First-principles data

According to MS2, LiBaAs [P-6m2] has a calculated electronic band gap of 0.83 eV.
At the DFT (PBE) level, MgZnO2 [P3m1] (+3% biaxial strain in the (0001) plane, other dimensions held) shows a calculated electronic band gap of 1.59 eV. Experiment gives MgZnO2 (alloy, P63mc) a band gap of 4.5 eV (film).
According to HSE06 hybrid DFT, a sheet of Hf2TiS3Se3 (+1% biaxial strain in its plane) has a calculated electronic band gap of 1.27 eV.
At the rVV10 level, MoPF [P-6m2] shows a calculated electronic band gap of 0.00 eV.
According to DFT (PBE), Zr2NiZnAl2 [C2/m] (-2% biaxial strain in the (001) plane) has a calculated electronic band gap of 0.00 eV.
At the HSE06@PBE level, ZrSn2N4 [Pm] shows a calculated electronic band gap of 1.71 eV.
According to r2SCAN meta-GGA, a freestanding sheet of bismuth(III) sulfide (Bi2S3) has a calculated electronic band gap of 1.37 eV.
At the GW (G0W0 from LDA) level, Hf2SSe3 [P3m1] (+2% biaxial strain in the (0001) plane) shows a calculated electronic band gap of 1.10 eV. In the lab, unstrained Hf2SSe3 (alloy, P-3m1) shows a band gap of 1.35 eV (300 K, optical absorption edge).
At the DFT-LDA level, Nb6AsP5 [C2] (+2% uniaxial strain along [100]) shows a calculated electronic band gap of 0.00 eV.
According to vdW-DF-cx, PtPdGeSi [Pm] (+1% biaxial strain in the (010) plane) has a calculated electronic band gap of 0.00 eV.
According to WC, VNbAs2Cl2 [P2/m] (+3% biaxial strain in the (010) plane) has a calculated electronic band gap of 0.00 eV.
According to DFT (PBEsol), CdZnIn4O8 [F-43m] has a calculated electronic band gap of 1.11 eV.
According to GW (G0W0 from PBE), WMoS4 [Pm] (-1% biaxial strain in the (001) plane) has a calculated electronic band gap of 1.27 eV. Experiment gives unstrained WMoS4 (alloy, P63/mmc) a band gap of 1.4 eV (photoluminescence at ambient conditions).
According to HSE06@PBE, a sheet of ZrBr2 has a calculated electronic band gap of 1.14 eV.
According to r²SCAN+D3(BJ)-ATM, BaSrHfZrO6 [F-43m] has a calculated electronic band gap of 4.04 eV.
At the HSE06@PBE level, soda ash (Na2CO3) [C2/m] (+2% biaxial strain in the (010) plane) shows a calculated electronic band gap of 5.49 eV.
According to revTPSS, CdZn2SeTe2 [Cm] (+2.4% biaxial strain in the (010) plane, other dimensions held) has a calculated electronic band gap of 0.68 eV.
At the DFT (PBE) level, SrPbHfTiO6 [Pmm2] shows a calculated electronic band gap of 2.33 eV.
According to DFT (PBEsol), GaAl7P8 [R3m] (+2% biaxial strain in the (11-20) plane, other dimensions held) has a calculated electronic band gap of 1.34 eV.
According to DFT (PBEsol), In2AlAs3 [Imm2] (on the lattice of In2AlP3) has a calculated electronic band gap of 0.90 eV.
According to DFT (PBEsol), Y2HfSiO7 [Cm] (on the lattice of Y2HfTiO7) has a calculated electronic band gap of 4.43 eV.
At the BLYP level, Sr2HfZrO6 [I4/m] (-3% biaxial strain in the (110) plane, other dimensions held) shows a calculated electronic band gap of 4.06 eV.
At the HSE06@PBE level, CdZn2O3 [Imm2] shows a calculated electronic band gap of 1.74 eV.
According to DFT (PBE), Co2PtAl2 [I4/mmm] (on the lattice of Co2CuAl2) has a calculated electronic band gap of 0.00 eV.
At the DFT (PBEsol) level, a freestanding sheet of VSSe (on the lattice of TiSSe) shows a calculated electronic band gap of 0.00 eV.
According to GW (G0W0 from LDA), c-boron arsenide has a calculated electronic band gap of 1.82 eV. As measured, it has a band gap of 1.82 eV (cubic (zinc blende), single crystal, 300 K, UV-visible absorption).
According to HSE06@PBE, KNaH2O2 [Pm] (on the lattice of RbNaH2O2) has a calculated electronic band gap of 4.37 eV.
According to revPBE, MnFe3N [Pm-3m] (-3% uniaxial strain along [110], other dimensions held) has a calculated electronic band gap of 0.00 eV.
According to DFT (PBE), Sc3Al2N5 [C2/m] has a calculated electronic band gap of 0.50 eV.
According to GW (G0W0 from PBEsol), SnSi5C6 [P3m1] (at 6 GPa) has a calculated electronic band gap of 1.32 eV.
At the r2SCAN meta-GGA level, PdNiSi [P3m1] (+0.5% uniaxial strain along [1-100]) (remark: doubtful: it relaxed to a cell whose proportions differ from the given one's by over 8%) shows a calculated electronic band gap of 0.00 eV.
At the TPSS level, K3Mo2O7I [P63/mmc] shows a calculated electronic band gap of 2.98 eV.